Computed values

Compound & Symmetry & System & Theory & Computed minimum vertical band gap [eV] & lab value \\
\hline
Li5CuO4 & - & slab cut parallel to the (100) plane, ≈10-Å-thick layer with the outermost Li substituted by K, indices in the ordered crystal's lattice basis & DFT-HSE06 & 1.075 & - \\
Hf2TiS2Se4 & C2/m & - & r2SCAN-L & 0.417 & - \\
CsLiCdTe2 & I-4m2 & - & N12-SX & 2.370 & - \\
Ca3Ga2O6 & I4/mmm & - & HSE12 & 4.656 & - \\
In4GaAs2Sb3 & Imm2 & (100) surface, 4.4 Å film & DFT-HSE06 & 1.513 & - \\
YInI6 & C2 & 2D sheet, 3 layers thick & optB86b-vdW & 1.738 & - \\
alpha-TeO2(1 0 1) & - & 12.2 Å thin film & TM & 2.707 & bulk TeO2 (alpha-TeO2 (paratellurite), P41212): smallest direct gap = 3.79 eV (powder, diffuse reflectance spectroscopy) \\
LaVO4(0 0 1) & I41/a & 14.8 Å thin film & DFT (LDA) & 2.985 & - \\
GaAlSeS & P3m1 & sheet, 2 layers & N12-SX & 3.049 & - \\
HfZrS2Se2 & Cm & sheet, 3 layers & HSE06+D3 & 1.458 & - \\
RbCaCl3 & P4/mbm & (100) surface, 11.0 Å film & DFT-HSE06 & 6.118 & - \\
beta-SrHN(1 1 0) & - & 10.4 Å thin film & HSEsol & 2.335 & - \\
K2BeO2 & P21/c & - & DFT-r2SCAN & 3.855 & - \\
KLaS2(11-20) & R-3m & 12.7 Å thin film & DFT-HSE06 & 3.264 & - \\
NaZnAsO4 & I-4 & (100) surface, 7.7 Å film & DFT-PBEsol & 2.791 & - \\
Mg3H4Si2O9 & P31m & sheet, 2 layers & HSE06+D3 & 0.860 & - \\